Crystal & Space group & Theory & Volume [Å³/atom] & experiment \\
\hline
tetragonal GaZn2Ca3 & P4/mmm, no. 123 & PBEsol & 23.6 & - \\
monoclinic GaSc5N6 & P2/m, no. 10 & HSE06 & 11.0 & - \\
Sr2SbI & R-3m & revTPSS & 40.0 & - \\
chalcopyrite GaCuSe2 & - & HSE06 & 22.2 & volume 21.76 Å³/atom (293 K, diffraction) \\